With GGA-PBE, we obtain for CdZn3SeSTe2 (space group Cm) a volume per atom of 27.0 Å³/atom.
With GGA-PBEsol, we obtain for CsSrF3 (space group R-3c) a volume per atom of 21.0 Å³/atom.
With GGA-PBEsol, we obtain for Ba3Nb4Pb3S16 (space group C2/m, monoclinic) a volume per atom of 27.2 Å³/atom.
Calculations on BiSb (space group P4/mmm) (started as P4/mmm) with GGA-PBEsol yield a volume per atom of 31.3 Å³/atom.
Calculations on cubic strontium tin oxide with optB88-vdW yield a volume per atom of 14.0 Å³/atom. As measured, SrSnO3 (Pnma) has a volume of 13.07 Å³/atom (diffraction).
Calculations on Hf2InLiO6 (space group Pmm2, orthorhombic) (pressure: 3 GPa) with GGA-PBEsol yield a volume per atom of 13.5 Å³/atom.
Calculations on CuLiO (space group C2/c, monoclinic) (pressure: 2.5 GPa) with r²SCAN yield a volume per atom of 10.9 Å³/atom. As measured, CuLiO (I4/mmm) at ambient pressure has a volume of 11.50 Å³/atom (diffraction).
With GGA-PBEsol, we obtain for EuSnZn (space group Immm, orthorhombic) a volume per atom of 23.8 Å³/atom.
With r²SCAN, we obtain for CuNaSe (space group P4/nmm, tetragonal) a volume per atom of 18.8 Å³/atom. In experiments on CuNaSe (P4/nmm), the volume is 19.11 Å³/atom (diffraction).
Calculations on MgPbSSe (space group R3m, rhombohedral) (pressure: 6 GPa) with RPBE yield a volume per atom of 26.3 Å³/atom.
Calculations on Hf2S2SeTe (space group P3m1, trigonal) with PBE+D3(BJ) yield a volume per atom of 23.9 Å³/atom.
Calculations on hafnium(IV) silicate (space group Pmc21, orthorhombic) with GGA-PBE yield a volume per atom of 17.2 Å³/atom. In the lab, HfSiO4 (I41/amd) shows a volume of 10.73 Å³/atom (diffraction).
With GGA-PBEsol, we obtain for Ge2PbSi (space group P-4m2, tetragonal) a volume per atom of 25.8 Å³/atom.
With SevenNet-0+D3(BJ) (machine-learned potential), we obtain for Ga4TeSe2S (space group P3m1) (P3m1 order with 12% unlike pairs) a volume per atom of 25.0 Å³/atom.
Calculations on Cr2Ge2Sr3 (space group Pbcm, orthorhombic) with GGA-PBE yield a volume per atom of 27.8 Å³/atom.
With GGA-PBE, we obtain for lutetium orthotantalate (space group P2/c, monoclinic) (uniaxial [100] strain of -0.75%) (remark: doubtful: this method may have relaxed the cell to another structure than the given one) a volume per atom of 12.6 Å³/atom. In experiments on unstrained LuTaO4 (P2/c), the volume is 11.92 Å³/atom (diffraction).
Calculations on Ag3NbS2Te2 (space group Cmm2) with GGA-PBEsol yield a volume per atom of 26.2 Å³/atom.
Calculations on LiBaAs (space group P-6m2) (+2.4% biaxial strain in the (0001) plane) with SevenNet-l3i5 (machine-learned potential) yield a volume per atom of 28.8 Å³/atom.
Calculations on Mo2SeTe3 (space group P3m1, trigonal) with PBE+rVV10L yield a volume per atom of 24.2 Å³/atom.
Calculations on Mg2O3Zn (space group P63mc, hexagonal) with DFT-LDA yield a volume per atom of 11.5 Å³/atom.
Calculations on C3MoN3Ta5 (space group Imm2, orthorhombic) with PET-OMat-S (machine-learned potential) yield a volume per atom of 11.7 Å³/atom.
With optB86b-vdW, we obtain for antifluorite dimagnesium stannide (space group Fm-3m, cubic) a volume per atom of 26.0 Å³/atom. Experiment gives it a volume of 25.73 Å³/atom (diffraction).
Calculations on BaPbTi2O6 (space group Fm-3m) with GGA-PBEsol yield a volume per atom of 12.3 Å³/atom.
With SevenNet-0+D3(BJ) (machine-learned potential), we obtain for arsenic(V) fluoride (space group I4/m, tetragonal) ((001)-plane biaxial strain: +0.8%) a volume per atom of 14.1 Å³/atom. Experiment gives unstrained AsF5 (P63/mmc) a volume of 15.42 Å³/atom (diffraction).